DFT results

Bi1 Sc1 Se3 (Pnma) by r²SCAN+rVV10 => formation energy from the elements -1.2 eV per atom
AgP2 (P21/c) by r2SCAN => formation energy from the elements -0.1 eV per atom; vs measured: formation enthalpy = -43.3 kJ/mol, or -0.15 eV/atom (298.15 K)
fluorite-type HgF2 by r²SCAN+rVV10 => formation energy from the elements -1.7 eV per atom; vs measured: formation enthalpy = -405 kJ/mol, or -1.4 eV/atom (298 K)
delafossite AgInO2 by r2SCAN => formation energy from the elements -1.2 eV per atom
Fe4Co3 (R-3m) by r2SCAN => formation energy from the elements -0.1 eV per atom
O3 Pb1 Rb2 (Cmc21) by r²SCANh => formation energy from the elements -1.3 eV per atom
Pd1 Sn2 (I41/acd) by r²SCAN+rVV10 => formation energy from the elements -0.4 eV per atom; vs measured: formation enthalpy = -150 kJ/mol, or -0.518 eV per atom (at 300 K, by direct drop calorimetry)
CIPS (CuInP2S6) by r2SCAN => formation energy from the elements -0.4 eV per atom